SevenNet-l3i5 (machine-learned potential) run on Mg1 O4 Zn3 in I-42m, #121, ε_biax = +1.5% in the (001) plane finished: volume = 12.4 Å³ per atom
GFN1-xTB (tight binding) run on 4H-Ge, starting from the P63/mmc structure finished: volume = 24.4 Å³ per atom [experiment: Ge (Fd-3m): volume 22.64 Å³/atom (298 K, diffraction)]
PBEsol run on Hg7 S5 Se2 in I-4m2, #119 finished: volume = 26.4 Å³ per atom
LDA run on Mg1 Pb1 S1 Se1 in P3m1, #156 finished: volume = 29.9 Å³ per atom
optB88-vdW run on AuBiH4 in Cmmm, at 2 GPa finished: volume = 12.8 Å³ per atom
SevenNet-l3i5+D3(BJ) (machine-learned potential) run on Ga4 Se3 Te1 in P3m1, #156, uniaxial strain ε = -1.2% along [11-20] finished: volume = 26.1 Å³ per atom
PBEsol run on S3 Se1 Sn4 in Pm-3m, #221 finished: volume = 24.3 Å³ per atom
PET-OMat-S (machine-learned potential) run on monoclinic LaTaO4 finished: volume = 13.9 Å³ per atom [experiment: volume 13.58 Å³/atom (diffraction)]